FeO2 (Fd-3m) was studied in MACE-MPA-0 (machine-learned potential), where its volume per atom equals 12.8 Å³ per atom. Experimentally, FeO2 (P1) has a volume of 14.21 Å³/atom (diffraction).